Simulation summary

[r2SCAN+rVV10] Rb4Sb2S5 (Cm, No. 8): mean atomic volume = 33.8 Å^3/atom
[r²SCAN] alpha-Ta3P: mean atomic volume = 16.2 Å^3/atom; vs experiment: volume 16.15 Å³/atom (diffraction)